Simulation summary

## W3MoO8 [P3m1]
r2SCAN results
volume: 11 Å³/atom

## tetragonal vanadyl molybdate [P4/n]
r²SCAN+U+rVV10 results
volume: 13 Å³/atom
expt.: volume 13.30 Å³/atom (diffraction)

## rhombohedral Na2O6TiU [R3]
r2SCAN results
volume: 13 Å³/atom

## orthorhombic AgClCr2Se3 [Ima2]
r2SCAN results
volume: 22 Å³/atom

## PrCd3As3 [P63/mmc]
r2SCAN results
volume: 26 Å³/atom

## orthorhombic CeIrPt2Si2 [Cmmm]
PBE results
volume: 17 Å³/atom

## tetragonal BrF5Os [P4/n]
r2SCAN results
volume: 18 Å³/atom

## tetragonal H4Na2Pt [I4/mmm]
r²SCANh results
volume: 13 Å³/atom
expt.: volume 13.49 Å³/atom (diffraction)

## Cs2KLaF6 [I4/m]
r2SCAN results
volume: 23 Å³/atom

## orthorhombic BaCoS2 [Cmcm]
r²SCAN+rVV10 results
volume: 23 Å³/atom
expt.: BaCoS2 (Cmme): volume 23.37 Å³/atom (diffraction)

## trigonal FeS2V [P-3m1]
r2SCAN results
volume: 16 Å³/atom

## orthorhombic F7KTe [Cmcm]
r2SCAN results
volume: 22 Å³/atom

## cubic BiO4Pd3 [Pm-3n]
r²SCAN+rVV10 results
volume: 13 Å³/atom

## Ag2VO2(PO4) [C2/m]
r2SCAN results
volume: 12 Å³/atom
expt.: volume 12.33 Å³/atom (diffraction)

## trigonal CrNbO6V [P312]
PBE results
volume: 11 Å³/atom

## monoclinic Cl4P [Cm]
r²SCAN+D4 results
volume: 28 Å³/atom

## KAcSn2O6 [P4/mmm]
r²SCAN+rVV10 results
volume: 14 Å³/atom

## trigonal FeO6OsPt [P312]
r²SCAN+U results
volume: 11 Å³/atom

## monoclinic Cl4CsMo [C2/m]
r²SCAN+U+rVV10 results
volume: 28 Å³/atom

## hexagonal manganic fluoride [P6/mmm]
r²SCAN+U results
volume: 15 Å³/atom
expt.: MnF3 (C2/c): volume 12.55 Å³/atom (diffraction)

## Ni4Nb2O9 [C2/c]
r²SCAN+U results
volume: 11 Å³/atom
expt.: Ni4Nb2O9 (Pbcn): volume 10.57 Å³/atom (diffraction)

## Dy2NiB6 [P4/mbm]
PBE results
volume: 11 Å³/atom

## monoclinic N3NaORe2 [Pm]
r2SCAN results
volume: 12 Å³/atom

## tetragonal Ge2MnSc2 [P4/mbm]
PBE results
volume: 18 Å³/atom

## HfTa2VO6 [P-1]
PBE results
volume: 14 Å³/atom

## monoclinic Lu4O9Sr3 [C2/m]
r²SCANh results
volume: 14 Å³/atom

## monoclinic B8Ti3 [C2/m]
PBE results
volume: 8 Å³/atom

## orthorhombic PtRhTa [Ama2]
r2SCAN results
volume: 16 Å³/atom

## orthorhombic CaCl3LaO [Cmmm]
r²SCAN+rVV10 results
volume: 23 Å³/atom

## rhombohedral LuSe2Tl [R-3m]
vdW-DF-cx results
volume: 27 Å³/atom

## monoclinic Hf5O13Y2 [C2]
PBE results
volume: 12 Å³/atom

## tetragonal BaCa2Sb2 [I4/mmm]
r²SCAN+rVV10 results
volume: 37 Å³/atom